Simulation summary

[PBEsol] stishovite (silica), +1% uniaxial deformation along [110] (remark: without LO-TO splitting): highest zone-center phonon frequency = 917 cm-1; vs measured: unstrained SiO2 (P42/mnm): highest zone-centre phonon 966.2 cm⁻¹ (Raman)
[PET-OMAD-S (machine-learned potential)] L10 PtZn (No. 123): volume = 13.9 Å³/atom; vs measured: volume 14.40 Å³/atom (diffraction)
[PBE] rock salt titanium nitride, -1.2% uniaxial deformation along [110] (remark: without LO-TO splitting): highest zone-center phonon frequency = 522 cm-1
[PBE] trigonal Ga2AlN3 (No. 156), (0001) in-plane biaxial strain of +3%, no out-of-plane cell relaxation: hole mass (harmonic mean over directions) = 0.445 m_e, energy relative to the unstrained cell = 26.51 meV/atom, mean in-plane stress, positive in tension = 12.05 GPa
[r2SCAN] Cu (Fm-3m), -0.8% biaxial strain in the (001) plane: resistivity from phonons at 300 K (in the basal plane) = 1.692 μΩ cm, resistivity from phonons at 300 K (along c) = 1.685 μΩ cm, electron-phonon coupling constant λ = 0.124, electrons' mean free path at 300 K = 40.18 nm; vs measured: unstrained Cu (Fm-3m): resistivity 1.67 μΩ cm (pure copper), electron–phonon coupling constant 0.08 (femtosecond pump-probe reflectivity); unstrained Cu (fcc, Fm-3m): resistivity 1.7 μΩ cm (bulk)
[LDA] IrO2 (P42/mnm), at 9 GPa: volume = 10.1 Å³/atom; vs measured: IrO2 (P42/mnm) at ambient pressure: volume 10.68 Å³/atom (diffraction)
[PBEsol] wurtzite cadmium telluride (No. 186): bulk modulus = 42 GPa; vs measured: CdTe (zincblende, F-43m): bulk modulus 42 GPa
[mBJ] ceria (CeO2), (001) in-plane biaxial strain of +2.25%, no out-of-plane cell relaxation (remark: doubtful): mean electron effective mass = 4.67 m_e